First-principles data

Within PET-MAD-S 1.6 (machine-learned potential), monoclinic ordered Hf0.25Ti0.75Si0.5Ge0.5 [Pm] is found to have an E_f of -0.70 eV atom⁻¹. Experimentally, unstrained InSb (zincblende, F-43m) has a highest zone-centre phonon of 179.6 cm⁻¹ (300 K, polarized micro-Raman). wurtzite indium antimonide (under biaxial strain of -2% in the (0001) plane) was studied in r2SCAN (remark: without LO-TO splitting), where its maximum zone-center phonon frequency (no LO-TO splitting) equals 184 cm⁻¹. brookite titanium dioxide (under biaxial strain of +3% in the (100) plane, other dimensions fixed) was studied in PBE, where its average distance from each atom to its closest neighbor equals 1.879 Å, its d_min(Ti–first shell) equals 1.865 Å and its largest Ti–ligand distance in the first coordination shell equals 2.204 Å. Within PBEsol, tetragonal O6 Pb1 Sr2 Ti1 [P4mm] (uniaxial [100] strain of -0.5%) is found to have an electron effective mass of 0.31 mₑ. Nb4Te3 [R-3m] was studied in rVV10, where its mean atomic volume equals 22.3 Å³ per atom. A sheet of TaMo3S8 was studied in PBEsol, where its work function φ equals 5.85 eV. triclinic As1 Cd1 O6 V1 [P-1] was studied in PET-MAD-S 1.6 (machine-learned potential), where its GH equals 45.46 GPa, its isotropic Young's modulus in the Voigt–Reuss–Hill (VRH) scheme equals 106.0 GPa, its ν (Hill average) equals 0.165, its longitudinal sound velocity vl (polycrystalline) equals 4.692 km/s, its speed of sound (shear waves, polycrystal) equals 2.971 km/s and its Debye temperature derived from elastic moduli equals 425.3 K. Within PBEsol, 4H-germanium carbide is found to have a hole effective mass (harmonic mean over directions) of 0.458 mₑ. Within LDA, Ta2WMoS8 [Pmm2] is found to have a DOS within ~0.4 eV of EF of 0.333 states/eV per atom. Ga5AlN5P [Cm] (+0.5% uniaxial strain along [010]) was studied in PBE, where its mean atomic volume equals 12.9 Å³ per atom. Within PBEsol, an atomically thin sheet of Re2 S4 Se2 V1 (+4% equibiaxial in-plane strain) is found to have an average distance from each atom to its closest neighbor of 2.397 Å, an out-of-plane distance between the outermost atoms of 3.115 Å, a d_min(S–first shell) of 2.347 Å and a largest S–ligand distance in the first coordination shell of 2.442 Å. LaAlH6 [R-3m] (+1% biaxial strain in the (0001) plane) was studied in LDA (remark: without LO-TO splitting), where its maximum zone-center phonon frequency (no LO-TO splitting) equals 1610 cm⁻¹. Measurements on InS (Pnnm) find a smallest direct gap of 2.45 eV (single crystal, 290 K, electroreflectance). rhombohedral indium monosulfide (InS) [R3m] was studied in HSE06@PBE, where its calculated minimum direct band gap equals 1.554 eV. Cu2PN2Br [P-6m2] (on the lattice of Cu2VN2Br) was studied in PBEsol, where its DOS within ~0.2 eV of EF equals 0.335 states/eV per atom. Experimentally, AlN (P63mc) has a volume of 10.43 Å³/atom (diffraction). AlN [Fm-3m] was studied in LDA, where its mean atomic volume equals 8.1 Å³ per atom. orthorhombic Al4 Mo1 Ti1 [F222] was studied in LDA (remark: doubtful: it includes the strain energy of another functional's geometry), where its E_f equals -0.16 eV atom⁻¹. Within PBE0, orthorhombic Hf2 O6 Sn1 [Immm] is found to have a calculated minimum direct band gap of 4.319 eV. hexagonal Pb1 Tl3 [P6_3/mmc] was studied in PET-OMAD-S (machine-learned potential), where its mean atomic volume equals 28.9 Å³ per atom. hexagonal Cd1 Se2 Si1 [P-6m2] was studied in rev-vdW-DF2, where its unit-cell parameter a equals 4.330 Å, its unit-cell edge length c equals 12.51 Å, its volumetric mass density equals 4.880 g/cm3 and its average distance from each atom to its closest neighbor equals 2.539 Å. Within LDA, trigonal C1 Ge11 [P3m1] is found to have a DOS within ~0.4 eV of EF of 0.090 states/eV per atom. tetragonal ordered In0.25Ga0.25Al0.5N [P-42m] was studied in HSEsol, where its calculated bandgap equals 2.92 eV. Within r2SCAN, tetragonal C1 Hf1 N2 Ti2 [I4/mmm] (uniaxial [001] strain of -3%) is found to have a mean atomic volume of 10.4 Å³ per atom. tetragonal F1 S3 Sc1 Sr2 [I4mm] (at a pressure of 4.5 GPa) was studied in PBE, where its hole effective mass (harmonic mean over directions) equals 0.508 mₑ. Within PBE+U, trigonal Cr5 Fe3 O14 [P31m] is found to have an E_f of -1.56 eV atom⁻¹.